When Al3AsSb2 (Imm2) is calculated with LDA, the theoretical smallest valence-to-conduction band gap at the same k-point is 1.035 eV. We ran GW (G0W0@PBE) on trigonal InScTe₃ (No. 156) and found that its theoretical smallest valence-to-conduction band gap at the same k-point is 1.268 eV. We ran HSE06@PBE on half-Heusler BiMgLi and found that its theoretical smallest valence-to-conduction band gap at the same k-point is 1.331 eV. Experimentally, it has a band gap of 0.4 eV (antifluorite type). We ran r²SCAN0 on Al3PAs2 (I-4m2) and found that its theoretical smallest valence-to-conduction band gap at the same k-point is 3.445 eV. We ran HSE06@PBE on monoclinic ordered BiSbSe₁.₅Te₁.₅ (No. 8) (at a pressure of 1.5 GPa) and found that its theoretical smallest valence-to-conduction band gap at the same k-point is 0.398 eV. We ran r²SCAN on tetragonal ordered GeZr₀.₅Ti₀.₅O₃ (No. 107) and found that its theoretical smallest valence-to-conduction band gap at the same k-point is 3.027 eV. We ran LDA on 1T-SnSe2 (P-3m1) (remark: doubtful: the gap is so narrow that the bands may be crossed or inverted) and found that its theoretical smallest valence-to-conduction band gap at the same k-point is 0.655 eV. Experiment gives it a smallest direct gap of 1.62 eV (CdI2 type (C6), direct transition, optical absorption). We ran PBEsol on cubic ZnBa₂TeO₆ (No. 225) ((001) plane strained biaxially by -1%) and found that its theoretical smallest valence-to-conduction band gap at the same k-point is 0.704 eV. We ran LDA on rhombohedral ordered Mg₀.₂Zn₀.₈O (No. 166) ((0001) plane strained biaxially by -1.5%) and found that its theoretical smallest valence-to-conduction band gap at the same k-point is 1.459 eV. In the lab, Mg0.2Zn0.8O (alloy, Fm-3m) shows a smallest direct gap of 4.73 eV (film, abstract says band gap). We ran GLLB-SC on trigonal selenium (No. 152) ((0001) plane strained biaxially by +1.2%) and found that its theoretical smallest valence-to-conduction band gap at the same k-point is 1.106 eV. As measured, unstrained Se (P3221) has a smallest direct gap of 1.95 eV (at an unstated temperature). When a freestanding sheet of BiSbSeTe₂ (+1.6% in-plane uniaxial strain perpendicular to the shortest lattice vector) is calculated with HSE06@PBE, the theoretical smallest valence-to-conduction band gap at the same k-point is 1.364 eV. We ran HSE06 on tetragonal TiCs₃F₇ (No. 127) and found that its theoretical smallest valence-to-conduction band gap at the same k-point is 4.877 eV. When calomel (mercurous chloride) (fixed HgBr cell) is calculated with rev-vdW-DF2, the theoretical smallest valence-to-conduction band gap at the same k-point is 2.784 eV. We ran optB88-vdW on hexagonal InScO₃ (No. 194) (at a pressure of 6 GPa) and found that its theoretical smallest valence-to-conduction band gap at the same k-point is 2.622 eV. When rhombohedral ZrBa₄O₆ (No. 167) is calculated with PBEsol, the theoretical smallest valence-to-conduction band gap at the same k-point is 3.171 eV. When tetragonal Sn₂ZrBa₃O₉ (No. 123) ((001) plane strained biaxially by -1.2%) is calculated with PBEsol, the theoretical smallest valence-to-conduction band gap at the same k-point is 1.410 eV. When monoclinic Zn₅MgO₆ (No. 8) (ε_biax = +1.6% in the (001) plane, all other strains zero) is calculated with HSE06@PBE, the theoretical smallest valence-to-conduction band gap at the same k-point is 2.702 eV. We ran PBE0@PBE on rhombohedral BiK₂SbO₆ (No. 146) and found that its theoretical smallest valence-to-conduction band gap at the same k-point is 3.652 eV. When InAlPAs (Pmm2) (-1% uniaxial strain along [100]) is calculated with HSE06, the theoretical smallest valence-to-conduction band gap at the same k-point is 1.765 eV. We ran PBE0@PBE on trigonal ordered Hg₀.₅Zn₀.₅S (No. 156) (ε_biax = +1.6% in the (0001) plane, all other strains zero) and found that its theoretical smallest valence-to-conduction band gap at the same k-point is 1.930 eV. We ran HSE06@PBE on tetragonal strontium aluminum niobate (No. 123) and found that its theoretical smallest valence-to-conduction band gap at the same k-point is 3.087 eV. We ran r²SCAN on orthorhombic ordered Mg₀.₅Zn₀.₅O (No. 31) and found that its theoretical smallest valence-to-conduction band gap at the same k-point is 2.284 eV. In experiments on Mg0.5Zn0.5O (alloy, P63mc), the band gap is 4.5 eV (film). When wurtzite AlN (P63mc) is calculated with PBEsol0, the theoretical smallest valence-to-conduction band gap at the same k-point is 6.087 eV. As measured, it has a band gap of 6.2 eV (wurtzite, 300 K, direct). We ran HSE06@PBE on GaAlN2 (P3m1) (+1% biaxial strain in the (11-20) plane) and found that its theoretical smallest valence-to-conduction band gap at the same k-point is 4.012 eV. When SbF3 (Pm-3m) is calculated with HSE06, the theoretical smallest valence-to-conduction band gap at the same k-point is 2.474 eV. We ran PBE on ScPb2SbO6 (Fm-3m) (+3% biaxial strain in the (001) plane) and found that its theoretical smallest valence-to-conduction band gap at the same k-point is 2.288 eV. When orthorhombic PbSnSeTe (No. 31) is calculated with B3LYP, the theoretical smallest valence-to-conduction band gap at the same k-point is 1.563 eV. We ran B3LYP on rock salt barium sulfide (uniaxial strain ∥ [110]: +1%) and found that its theoretical smallest valence-to-conduction band gap at the same k-point is 3.746 eV. In the lab, unstrained BaS (NaCl structure, Fm-3m) shows a smallest direct gap of 3.94 eV (2 K, at X). When LaAgTa2O7 (I-4m2) (-3% uniaxial strain along [110], other dimensions held) is calculated with HSEsol, the theoretical smallest valence-to-conduction band gap at the same k-point is 2.531 eV. We ran LDA on ScYAl2O6 (P-3m1) (+1.6% biaxial strain in the (11-20) plane, other dimensions held) and found that its theoretical smallest valence-to-conduction band gap at the same k-point is 3.978 eV. We ran LDA on h-BN (P63/mmc) (at 1 GPa) and found that its theoretical smallest valence-to-conduction band gap at the same k-point is 3.351 eV. In experiments on BN (hexagonal layered, P63/mmc), the smallest direct gap is 6.36 eV (film, 300 K, photocurrent excitation spectroscopy). We ran PBE+D4 on Cd6S3Se2Te (Cm) (-1.5% uniaxial strain along [001], other dimensions held) and found that its theoretical smallest valence-to-conduction band gap at the same k-point is 0.577 eV.